HfTiZn4Al6 [I-42m, #121] by PBEsol => electronic DOS in a window of about ±0.4 eV centered on the Fermi energy 0.428 states/eV per atom
Cd2Pb4Se3S3 [P1, #1], on the lattice of Cd2Hg4Se3S3 by PBEsol (remark: doubtful) => reciprocal of the direction-averaged inverse hole effective mass 0.594 m_0
CaSnO2 [Pmmn, #59] by HSE06 => energy at which optical absorption first reaches 10 per micrometre 1.326 eV, R(589 nm) 8.855 %, real refractive index (589 nm) 1.156, k (589 nm) 0.652, real refractive index (193 nm) 2.125, k (193 nm) 0.924
Lu2IrCo [P4/mmm, #123], at 10 GPa by MS-PBEl => magnetic moment 0.2 μB per atom
stannite Cu2CdGeSe4 [I-42m], -1.5% biaxial strain in the (100) plane by r²SCAN => V/N 23 Å3/atom
Zr2TiCo2Si3 [Cmc21, #36], -1% biaxial strain in the (001) plane by BEEF-vdW => electronic DOS in a window of about ±0.4 eV centered on the Fermi energy 0.790 states/eV per atom
LaCoGe [P4/nmm, #129], -2.25% biaxial strain in the (001) plane by PBEsol => V/N 19 Å3/atom; vs expt.: unstrained LaCoGe (P4/nmm): volume 20.60 Å³/atom (diffraction)
scandium(III) iodide [P63/m, #176], started as P63 by LDA => calculated min. direct gap 1.428 eV
BaNiO3 [P63mc], +1% biaxial strain in the (10-10) plane by r²SCAN => V/N 13 Å3/atom; vs expt.: unstrained BaNiO3 (P63mc): volume 13.20 Å³/atom (diffraction)
cubic caesium lead bromide, -1.5% uniaxial strain along [001] by PBEsol => V/N 40 Å3/atom; vs expt.: unstrained CsPbBr3 (Pm-3m): volume 40.45 Å³/atom (diffraction)
Co5PdNi2 [R3m], at 5 GPa by SOGGA => calculated energy gap 0.0 eV
Co2Pd2Pt [I4mm] by r²SCAN => magnetic moment 1.0 μB per atom
Hf6AlGaN [P3m1] by PET-OMat-S (machine-learned potential) => lowest zone-centre optic mode frequency (negative when imaginary) 62.46 cm^-1
NbSn4S8Se2 [P3m1, #156] by rev-vdW-DF2 => enthalpy of formation -0.6 eV/atom
Ba2ZnMoO6 [Fm-3m, #225] by LDA => enthalpy of formation -2.9 eV/atom
Rh5Al3 [Cmmm, #65], +1% biaxial strain in the (010) plane by r²SCAN => electronic DOS in a window of about ±0.2 eV centered on the Fermi energy 0.539 states/eV per atom, E_strain 3.074 meV atom⁻¹, average in-plane stress (tensile positive) 3.495 GPa